zinc-blende CdSe [F-43m] (+0.5% uniaxial strain along [110]) was studied in bond-order (force field), where its volume equals 27.6 Å^3/atom. Experimentally, unstrained CdSe (P63mc) has a volume of 28.05 Å³/atom (diffraction).
TiNbC₂ [No. 123] was studied in PET-MAD-S 1.6 (machine-learned potential), where its volume equals 10.8 Å^3/atom.
2H-carborundum [No. 186] (started as wurtzite) was studied in GFN1-xTB (tight binding), where its volume equals 11.3 Å^3/atom. Measurements on SiC (P63mc) find a volume of 10.34 Å³/atom (diffraction).
Within PBE, cesium titanium(IV) chloride (Cs₂TiCl₆) [No. 225] is found to have a volume of 33.4 Å^3/atom. Experiment gives Cs2TiCl6 (Fm-3m) a volume of 29.64 Å³/atom (diffraction).
NbMo [No. 65] (at 8 GPa) was studied in PBE, where its volume equals 16.2 Å^3/atom.
Al₄AsSb₂P [No. 6] was studied in r2SCAN, where its volume equals 25.4 Å^3/atom.
Within PBE+D3(BJ), AuGaSeTe [No. 156] is found to have a volume of 27.6 Å^3/atom.
titanium(III) nitride (TiN) (-1.5% biaxial strain in the (110) plane) was studied in LDA, where its volume equals 8.9 Å^3/atom. Measurements on unstrained TiN (Fm-3m) find a volume of 9.51 Å³/atom (diffraction).
Within PET-OMat-S (machine-learned potential), PbFe2TiO6 [R3] is found to have a volume of 11.9 Å^3/atom.
Within GFN1-xTB (tight binding), Al2PAs [P3m1] is found to have a volume of 21.4 Å^3/atom.
Within PBE, Fe₂Co₂Pd₃Ni [No. 10] (+1.6% biaxial strain in the (001) plane) is found to have a volume of 13.3 Å^3/atom.
Mo₂Co [No. 225] (at 3 GPa) was studied in PET-OMat-S (machine-learned potential), where its volume equals 15.5 Å^3/atom.
Within MACE-MPA-0 (machine-learned potential), V₄Ni₄SnSi₃ [No. 215] (-0.8% uniaxial strain along [111]) is found to have a volume of 14.5 Å^3/atom.
Hf3TaTi2N6 [C2/m] (-3% biaxial strain in the (001) plane) was studied in r2SCAN, where its volume equals 10.4 Å^3/atom.
10H-zinc monosulfide (at 4.5 GPa) was studied in Stillinger-Weber (force field), where its volume equals 18.9 Å^3/atom. In experiments on ZnS (10-layer polytype, P63mc) at ambient pressure, the volume is 19.76 Å³/atom (diffraction).
hexagonal-diamond germanium was studied in PBEsol, where its volume equals 23.1 Å^3/atom. When Ge (Fd-3m) is measured, the volume is 22.63 Å³/atom (298 K, diffraction).
Ba₂TiSnO₆ [No. 123] (+1.2% biaxial strain in the (001) plane) was studied in PBEsol, where its volume equals 13.5 Å^3/atom.
Within LDA, InAlAsSb [No. 156] is found to have a volume of 27.8 Å^3/atom.
Within PBE, α-manganese(IV) oxide (spins alternating (001) planes) is found to have a volume of 11.5 Å^3/atom. In experiments on MnO2 (I4/m), the volume is 11.43 Å³/atom (diffraction).
Ti₂TaNb₃N₆ [No. 8] (-1.2% biaxial strain in the (100) plane) was studied in PBE, where its volume equals 10.2 Å^3/atom.
Ti₆GaBSb [No. 174] was studied in LDA, where its volume equals 15.1 Å^3/atom.
PtVSi [P63/mmc] (-1.5% biaxial strain in the (0001) plane) was studied in PBEsol, where its volume equals 13.3 Å^3/atom.
NaFeO2 [R-3m] (+1.6% uniaxial strain along [0001]) was studied in CHGNet 0.3.0 (machine-learned potential), where its volume equals 11.1 Å^3/atom. In experiments on unstrained NaFeO2 (Pna21), the volume is 13.60 Å³/atom (diffraction).
W₄PtSi₇ [No. 38] (at 4 GPa) was studied in PET-MAD-S 1.6 (machine-learned potential), where its volume equals 13.5 Å^3/atom.
Cr₃Ta₃C₄ [No. 164] (at 5 GPa) was studied in MACE-MPA-0 (machine-learned potential), where its volume equals 11.4 Å^3/atom.
Within PET-OMAD-S (machine-learned potential), Cu₃Se₂Te [No. 156] (+1% biaxial strain in the (0001) plane) is found to have a volume of 20.6 Å^3/atom.
Within PBE+D4, LaSbN2Br2 [Pmm2] is found to have a volume of 24.6 Å^3/atom.
GaAlO3 [R32] (-1.2% biaxial strain in the (10-10) plane) was studied in PBE, where its volume equals 9.3 Å^3/atom.
Within PBE+D3(BJ), w-BN [P63mc] is found to have a volume of 5.9 Å^3/atom. Experiment gives BN (F-43m) a volume of 5.91 Å³/atom (diffraction).
Ta₄Ge₃ [No. 12] was studied in revPBE, where its volume equals 18.2 Å^3/atom.
Ag₃Cu₃Sn₂ [No. 25] (+0.75% biaxial strain in the (100) plane) was studied in PBE, where its volume equals 17.2 Å^3/atom.
Within PBE, SrScGeH [No. 187] is found to have a volume of 21.5 Å^3/atom.